Calculated properties

Within RPBE, monoclinic Mo3FeN4 in P2/m (ε_[010] = +3%, uniaxial) is found to have a magnetic moment of 0.35 μB per atom. In the lab, unstrained FeB (FeB type, Pnma) shows a saturation moment per atom of 0.56 μB (bulk magnetic measurements). B27 iron monoboride (ε_[010] = +0.75%, uniaxial) was studied in PBE, where its magnetic moment equals 0.58 μB per atom. Experiment gives BiFeO3 (perovskite) a saturation moment per atom of 0.01 μB (in a saturating field, 5 K, weak ferromagnetism of canted antiferromagnet, epitaxial film, SQUID magnetometry). rhombohedral BiFeO3 (bismuth iron oxide) in R3c (ferromagnetically ordered) was studied in PBE, where its magnetic moment equals 0.66 μB per atom. Hf2ZrSi2N5 in I4/mmm was studied in vdW-DF (remark: doubtful: it includes the strain energy of another functional's geometry), where its formation energy equals -0.93 eV per atom. Within PBE+D3(BJ), 2H-plumbous iodide in P-3m1 (-0.75% isotropic strain within the (0001) plane) is found to have an energy relative to the unstrained cell of 0.390 meV/atom and a mean in-plane stress, positive in tension of -0.201 GPa. As measured, Pd (Fm-3m) has a shear modulus of 44 GPa (fcc), a Young's modulus of 123 GPa (polycrystal, conventional grain size), a C11 of 224 GPa (fcc) and a C12 of 176 GPa (cubic, single crystal, 298 K, adiabatic). cubic Pd (palladium) in Fm-3m was studied in PBEsol, where its density of states within about 0.2 eV of the Fermi level equals 2.127 states/eV per atom, its mean Fermi velocity equals 2.997 10⁵ m/s, its shear modulus (Hill average) equals 53.13 GPa, its Young's modulus (Hill average) equals 146.8 GPa, its elastic constant C11 equals 246.3 GPa and its elastic constant C12 equals 185.4 GPa. Within PBEsol, tetragonal Ca3Cu2FeO6 in P4/mmm (+1% isotropic strain within the (001) plane) is found to have a lattice constant a of 3.860 Å, a lattice constant c of 9.477 Å, a density of 4.694 g/cm³, a mean distance to the nearest neighbour of 2.061 Å, a shortest distance from Cu to its first shell of neighbours of 1.930 Å and a longest distance from Cu to its first shell of neighbours of 1.930 Å. monoclinic Cu2ScAlO4 in C2/m was studied in PBE+U, where its volume equals 11.8 Å³ per atom. Experimentally, Ge (BC8, Ia-3) has a = 6.932 Å (298 K, metastable, recovered from high pressure, powder X-ray diffraction). Experimentally, Ge (δ, cubic, Ia-3) has a density of 5846 kg/m³, or 5.846 g/cm³ (metastable, decompressed from high pressure). Ge in Ia-3 (at 2 GPa) was studied in PBEsol, where its lattice constant a equals 6.883 Å, its density equals 5.917 g/cm³, its mean distance to the nearest neighbour equals 2.448 Å, its shortest distance from Ge to its first shell of neighbours equals 2.448 Å, its longest distance from Ge to its first shell of neighbours equals 2.472 Å and its change in volume equals -2.830 %. orthorhombic ReFePtNi in Pmmm (cell parameters taken from MnFePtNi) was studied in LDA (VWN), where its density of states within about 0.2 eV of the Fermi level equals 1.674 states/eV per atom, its spin polarisation near the Fermi level equals -2.01 % and its largest spin moment on one atom equals 1.780 μB. cubic GeSnO3 in Pm-3m was studied in PBE, where its bulk modulus equals 139 GPa. trigonal HfVS4 in P-3m1 (+1% isotropic strain within the (0001) plane) was studied in PBE+D3(BJ), where its volume equals 19.2 Å³ per atom. Within PBE, monoclinic W2VSi6 in C2/m is found to have a density of states within about 0.2 eV of the Fermi level of 0.315 states/eV per atom. Be2RuPt in P4/mmm (at 2 GPa) was studied in PBE (remark: doubtful), where its lowest optical phonon at the zone centre (negative if imaginary) equals 210.3 cm⁻¹. Within PBE, L12 LuPd3 is found to have an elastic constant C44 of 77.27 GPa, a Poisson's ratio (Hill average) of 0.310, a longitudinal speed of sound in a polycrystal of 4.221 km/s, a transverse speed of sound in a polycrystal of 2.214 km/s and an elastic Debye temperature of 285.9 K. NbW2 in I4/mmm (-1.6% biaxial strain in the (001) plane) was studied in PBE, where its density of states within about 0.2 eV of the Fermi level equals 0.419 states/eV per atom, its energy relative to the unstrained cell equals 13.30 meV/atom and its mean in-plane stress, positive in tension equals -7.974 GPa. Within rev-vdW-DF2, Pb5C4Ge in R3m is found to have a volume of 21.4 Å³ per atom. Within PBEsol, tetragonal Mg14CuCoO16 in P4/mmm is found to have a lattice constant a of 8.437 Å, a lattice constant c of 4.179 Å, a density of 4.012 g/cm³, a mean distance to the nearest neighbour of 2.082 Å, a shortest distance from Co to its first shell of neighbours of 2.089 Å and a longest distance from Co to its first shell of neighbours of 2.093 Å. Within PET-OMAD-S+D3(BJ) (machine-learned potential), trigonal S (elemental sulfur) in P3121 (+1.5% isotropic strain within the (0001) plane) (remark: doubtful: it relaxed to a cell whose proportions differ from the given one's by over 8%) is found to have an energy relative to the unstrained cell of 0.910 meV/atom and a mean in-plane stress, positive in tension of 0.410 GPa. orthorhombic Pt3Ni3Si2 in Pmmm was studied in LDA (remark: doubtful: it includes the strain energy of another functional's geometry), where its formation energy equals -0.45 eV per atom. tetragonal La2Ag4MgTl in P4/mmm was studied in r2SCAN, where its formation energy equals -0.27 eV per atom. Within PET-OMAD-S (machine-learned potential), β-MoGe2 in I4/mmm (remark: without LO-TO splitting) is found to have a highest zone-center phonon of 250 cm⁻¹. monoclinic ordered Sr0.5Ba0.5Mg2Sb2 in P2/m was studied in PBEsol, where its transverse speed of sound in a polycrystal equals 2.450 km/s and its elastic Debye temperature equals 258.2 K. rhombohedral Pb6SiC3 in R3m was studied in vdW-DF2, where its formation energy equals 0.66 eV per atom. Within HSE06, GaAlN2 in Cm (Cm order with 44% unlike pairs) (remark: doubtful: it includes the strain energy of another functional's geometry) is found to have an energy relative to the Cm order with 56% unlike pairs of 1.430 meV/atom. Within PBE, trigonal ordered Cd0.625Hg0.125Zn0.25Se in P3m1 (ε_[0001] = +2%, uniaxial) is found to have a volume of 28.6 Å³ per atom. orthorhombic PtAuSn8 in C222 was studied in PBE, where its lowest optical phonon at the zone centre (negative if imaginary) equals 37.09 cm⁻¹. Within r2SCAN, cubic Cr4CN3 in Pm-3m (7.5 GPa) is found to have a computed band gap of 0.00 eV. As measured, SnO2 (P42/mnm) has a volume of 11.91 Å³/atom (diffraction). Within PBEsol, trigonal SnO2 (tin(IV) oxide) in P3221 is found to have a volume of 16.5 Å³ per atom. An atomically thin sheet of In3Se2S was studied in PBE (remark: doubtful), where its ionization energy equals 5.99 eV. monoclinic ZnAl in Cm (+1% isotropic strain within the (001) plane) was studied in PBE, where its computed band gap equals 0.00 eV. LaCo2Zn in P63/mmc was studied in PBE, where its lattice constant a equals 5.198 Å and its lattice constant c equals 16.95 Å.